DFT results

cubic Ag1 Cd1 (Pm-3m) by PBEsol+D3(BJ) => bulk modulus 114 GPa
cubic BaZrO3 by AM05 => calculated band gap 3.15 eV; vs experiment: band gap = 5.0 eV (perovskite, powder, optical spectroscopy)
cubic ordered Ge0.5Si0.5O2 (F-43m) by rigid-ion Morse (force field) => bulk modulus 123 GPa
monoclinic ordered W0.75Mo0.25S0.75Se1.25 (Cm) by PBE+D3(BJ) => shortest distance from S to its first shell of neighbours 2.406 Å, longest distance from S to its first shell of neighbours 2.418 Å
monoclinic O4 Os1 (C2/c) by rev-vdW-DF2 => volume 15.8 Å³/atom; vs experiment: O4 Os1 (C2): volume = 16.43 Å³/atom (diffraction)
monoclinic ordered In0.5Ga0.25Al0.25N (Cm), +1.5% uniaxial strain along [100] by DFT (PBEsol) => hole mass (harmonic mean over directions) 0.205 m_e, energy relative to the unstrained cell 2.272 meV/atom, uniaxial stress, positive in tension 3.977 GPa
spinel CdAl2O4, +1.6% uniaxial strain along [001] by MACE-MPA-0 (machine-learned potential) => energy relative to the unstrained cell 0.740 meV/atom, uniaxial stress, positive in tension 1.406 GPa
orthorhombic Co1 Ni3 (Cmmm), +1% biaxial strain in the (001) plane by DFT (PBEsol) => lattice constant a 4.942 Å, lattice constant b 7.029 Å, lattice constant c 2.423 Å, density 9.271 g/cm³, mean distance to the nearest neighbour 2.423 Å, shortest distance from Co to its first shell of neighbours 2.423 Å
tetragonal Hf3 Se8 Sn1 (P-4) by DFT-LDA (remark: doubtful: it relaxed to a cell whose proportions differ from the given one's by over 8%) => mean electron effective mass 0.35 m_e
monoclinic Al2 In1 N3 (Cm), -0.8% biaxial strain in the (100) plane by DFT (PBE) => mean electron effective mass 0.22 m_e
rhombohedral Fe1 Pt1 (R-3m) by EAM (force field) => volume 12.6 Å³/atom; vs experiment: Fe1 Pt1 (P4/mmm): volume = 13.70 Å³/atom (diffraction)
TaNbBi2 (Imm2) by DFT (r2SCAN) (remark: without LO-TO splitting) => highest zone-center phonon frequency 207 cm-1